Calculated properties

[r2SCAN+rVV10] triclinic ordered GeSe₀.₇₅S₀.₂₅ in P1̄: volume = 23.0 Å³ per atom
[r2SCAN+rVV10] MgSn2Sb2 in C2: volume = 34.4 Å³ per atom
[r2SCAN] hexagonal MnBaO₃ in P6̄m2: volume = 12.9 Å³ per atom; vs lab value: MnBaO3 (P63/mmc): volume 13.54 Å³/atom (diffraction)
[r2SCAN] orthorhombic Ag₂NiZr in Cmcm: volume = 17.0 Å³ per atom
[r2SCAN+U+rVV10] triclinic CrAuF₇ in P1̄: volume = 12.9 Å³ per atom
[r2SCAN] monoclinic SiO in C2: volume = 15.2 Å³ per atom
[rev-vdW-DF2] Pd3As2S6 in R3: volume = 21.4 Å³ per atom
[PBE0] Sr2CaHf3(BO3)6 in R3: volume = 11.9 Å³ per atom
[r2SCAN] rhombohedral Mo₉Ge in R3̄m, no spin: volume = 15.5 Å³ per atom
[r2SCAN] MgHfAl in Pmmn: volume = 20.1 Å³ per atom
[r2SCAN] monoclinic ScMg₄PS₄ in Cm: volume = 18.1 Å³ per atom
[r2SCAN+U] orthorhombic Cr₄AlLiO₆ in C222: volume = 11.1 Å³ per atom
[r2SCAN] HfCrSn2 in Pmma, no spin: volume = 22.1 Å³ per atom
[r2SCAN+rVV10] triclinic Au₄PCl in P1̄: volume = 20.8 Å³ per atom
[r2SCAN] rhombohedral CaSiO₃ in R3̄: volume = 13.3 Å³ per atom; vs lab value: CaSiO3 (P-1): volume 12.18 Å³/atom (diffraction)
[r2SCAN+rVV10] monoclinic WSnTiO₇ in P2₁/c: volume = 11.4 Å³ per atom
[r2SCAN+U] tetragonal Cr₂FeO₄ in I4₁/amd: volume = 10.6 Å³ per atom; vs lab value: Cr2FeO4 (Fd-3m): volume 10.50 Å³/atom (diffraction)
[r2SCAN+rVV10] tetragonal SnTl₄Te₃ in I4/mcm: volume = 31.7 Å³ per atom; vs lab value: volume 31.84 Å³/atom (diffraction)
[r2SCAN] triclinic VSc₂CoN₄ in P1̄: volume = 10.3 Å³ per atom
[r2SCAN] NaCr3Se5 in Cmcm: volume = 20.3 Å³ per atom
[r2SCAN+rVV10] theta-Al₂O₃ in C2/m, no spin: volume = 9.3 Å³ per atom; vs lab value: Al2O3 (C2/m): volume 9.37 Å³/atom (diffraction)
[r2SCAN] monoclinic Au₂Cu₃Ti in C2/m: volume = 14.2 Å³ per atom
[r2SCAN+rVV10] monoclinic RuNi₃Sb₃ in P2₁/m: volume = 16.5 Å³ per atom
[r2SCAN] orthorhombic Mo₃LaN₅ in Pma2: volume = 12.3 Å³ per atom